Calculations on CoLa$_{2}$O$_{4}$ (space group Cmce) (ferromagnetic (001) planes stacked antiferromagnetically) with GGA-PBEsol yield a net magnetic moment μ of 0.00 μB/atom. With rev-vdW-DF2, we obtain for FeNbGe2 (space group Pmmn) (spins parallel) a net magnetic moment μ of 0.66 μB/atom. With OFR2, we obtain for RbDyO2 (space group R-3m) a net magnetic moment μ of 1.25 μB/atom. With LDA (VWN), we obtain for CoCuTiZn (space group F-43m) a net magnetic moment μ of 0.00 μB/atom. Calculations on MnSb$_{2}$Ti (space group P-3m1) (constrained to the MnHfSb$_{2}$ lattice) with r²SCAN yield a net magnetic moment μ of 1.17 μB/atom. With LDA+U, we obtain for F$_{5}$K$_{2}$Mn (space group P4/mmm) (remark: not the ground state) a net magnetic moment μ of 0.50 μB/atom. With rSCAN, we obtain for cubic SrRuO3 (space group Pm-3m) a net magnetic moment μ of 0.43 μB/atom. In experiments on SrRuO3 (orthorhombic perovskite, Pnma), the saturation moment per atom is 0.32 μB (single crystal, magnetization). Calculations on Cl$_{6}$CoCr (space group R-3) with GGA-PBEsol yield a net magnetic moment μ of 0.12 μB/atom. With LDA, we obtain for IrO$_{6}$RhSr (space group P312) a net magnetic moment μ of 0.17 μB/atom. Calculations on KAgRuCl6 (space group P312) with HSE06 yield a net magnetic moment μ of 0.22 μB/atom. With LDA, we obtain for BaF$_{6}$Mo (space group R-3) a net magnetic moment μ of 0.25 μB/atom. Calculations on AlCo$_{5}$Cu (space group I4mm) with GGA-PBEsol yield a net magnetic moment μ of 0.92 μB/atom.